formula  symmetry  case  observed  functional  remark  result
ordered Mg0.25Cd0.5Zn0.25Se  P-42m  -  -  DFT (PBEsol)  -  E_f -0.75 eV atom⁻¹
anticotunnite dilithium oxide  -  +1% uniaxial strain along [010]  unstrained Li2O (Fm-3m): volume 8.18 Å³/atom (diffraction)  DFT (PBEsol)  -  atomic volume 7.7 Å^3/atom
AlZn3  R-3m  +3% biaxial strain in the (0001) plane  -  DFT (PBEsol)  -  atomic volume 15.0 Å^3/atom
zinc-blende GaSb  F-43m  -  -  DFT (PBEsol)  -  atomic volume 28.5 Å^3/atom
ScInS3  P21/m  +1.5% uniaxial strain along [010]  -  PET-OMat-S+D3(BJ) (machine-learned potential)  -  E_strain 1.336 meV/atom; uniaxial tensile stress (negative in compression) 1.184 GPa
SrMg2SbBi  P3m1  -  -  r2SCAN meta-GGA  -  C13 20.32 GPa; C33 69.78 GPa; C44 28.81 GPa; Poisson's ratio (Voigt–Reuss–Hill average) 0.218; aggregate compressional wave velocity VP 3.906 km s⁻¹; transverse elastic wave velocity in the polycrystal 2.345 km s⁻¹
rock-salt silver monochloride  Fm-3m  -  volume 21.33 Å³/atom (diffraction)  vdW-DF3-opt2  -  atomic volume 21.0 Å^3/atom
ordered In0.4Ga0.2Al0.4P  R3m  -  -  rVV10  -  calculated lowest direct band-gap energy E_dir 0.967 eV
La2P  Pnnm  -  -  r2SCAN meta-GGA  -  atomic volume 33.6 Å^3/atom
Al4AsBiSb2  R3m  -  -  HSE06 hybrid DFT  -  E_f -0.27 eV atom⁻¹
Ti2S  P63/mmc  -  -  HSE06 hybrid DFT  -  E_f -1.10 eV atom⁻¹
GeNa2S3SeZn  Cm  -  -  r2SCAN meta-GGA  -  E_f -0.92 eV atom⁻¹
LiNbO3-type zinc metagermanate  -  -  -  r²SCAN+D3(BJ)-ATM  -  E_f -1.72 eV atom⁻¹
Al2C4Mo3Nb3  P3m1  -  -  DFT (PBEsol)  -  bulk modulus B0 222 GPa
Al4NiRhRu2  Pmm2  -  -  HISS  -  density of states N(E) averaged over approximately EF ± 0.2 eV 0.142 states/eV per atom
Cu3Zn  P-6m2  -  -  DFT (PBEsol)  -  basal-plane ρe-ph at room temperature 3.736 μΩ·cm; ρph(300 K) along c 3.115 μΩ·cm; electron-phonon coupling constant λ 0.230; electronic mean free path ℓ at room temperature 23.43 nm
BaSn3Zn2  P6/mmm  -  -  optB88-vdW  doubtful  density of states N(E) averaged over approximately EF ± 0.2 eV 0.369 states/eV per atom
ordered K1.5Na1.5H2F  Cm  -  -  r²SCAN+D3(BJ)  -  conduction-band effective mass 0.64 m_e
CuGaSc2  P4/mmm  -  -  PET-OMAD-S (machine-learned potential)  without LO-TO splitting  highest optical phonon frequency at Γ 260 1/cm
Ge2Pt3  Cmcm  -  Ge2Pt3 (Pnma): volume 15.83 Å³/atom (diffraction)  HSE06 hybrid DFT  -  atomic volume 16.0 Å^3/atom
Pt3Re  I4/mmm  -  -  r2SCAN meta-GGA  -  product of resistivity and electron mean free path in the ab plane 6.598 10⁻¹⁶ Ω m²; ρλ along the c-axis 16.03 10⁻¹⁶ Ω m²
Heusler Co2ScSn  -  -  -  MACE-MPA-0 (machine-learned potential)  -  E_f -0.41 eV atom⁻¹
α-B  R-3m  +2.25% uniaxial strain along [11-20], other dimensions held  unstrained B (beta-rhombohedral, R-3m): electronic permittivity 8.4 (polycrystal, short-wavelength side of the 21 um absorption band); unstrained B (phase not stated): refractive index 3.42 (polycrystal, at 550 nm, about 1000 ppm impurities, mainly carbon)  DFT (PBEsol)  -  minimum optical phonon frequency ω_min at the Γ point (imaginary modes negative) 485.0 1/cm; ε∞ (isotropic average) 9.490; directionally averaged long-wavelength refractive index 3.081
ordered Sn0.125Ge0.625Si0.25  Cmm2  +3% biaxial strain in the (001) plane  -  r2SCAN meta-GGA  -  a-axis lattice constant 8.333 Å; lattice constant b 8.354 Å; lattice parameter c 5.601 Å; density 4.583 g cm⁻³; mean nearest-neighbor separation 2.489 Å; distance from germanium to the closest atom in its first coordination shell 2.462 Å
C2CoSc  Amm2  -  -  r2SCAN meta-GGA  -  density of states N(E) averaged over approximately EF ± 0.4 eV 0.400 states/eV per atom
B3Ir2  P6_3/mmc  -  -  DFT (PBEsol)  -  E_f -0.15 eV atom⁻¹
tetragonal yttrium dicarbide  I4/mmm  -1% uniaxial strain along [110]  -  DFT (PBEsol)  without LO-TO splitting  highest optical phonon frequency at Γ 1645 1/cm
S2SeTe3Zn6  Cm  -  -  HSE06 hybrid DFT  -  E_f -0.72 eV atom⁻¹
ordered HgS0.4Se0.6  Imm2  -  -  DFT (PBEsol)  -  bulk modulus B0 54 GPa
stannite-type Cu2HgSe4Sn  -  -  -  PET-MAD-S 1.6+D3(BJ) (machine-learned potential)  without LO-TO splitting  highest optical phonon frequency at Γ 226 1/cm
BeCu2SnSeS3  P1  at 20 GPa  -  r²SCAN0  -  calculated lowest direct band-gap energy E_dir 3.069 eV
silicon(IV) sulfide (SiS2)  Pnnm  -  SiS2 (I-42d): volume 21.34 Å³/atom (diffraction)  MACE-MPA-0 (machine-learned potential)  doubtful: it relaxed to a cell whose proportions differ from the given one's by over 8%  atomic volume 18.7 Å^3/atom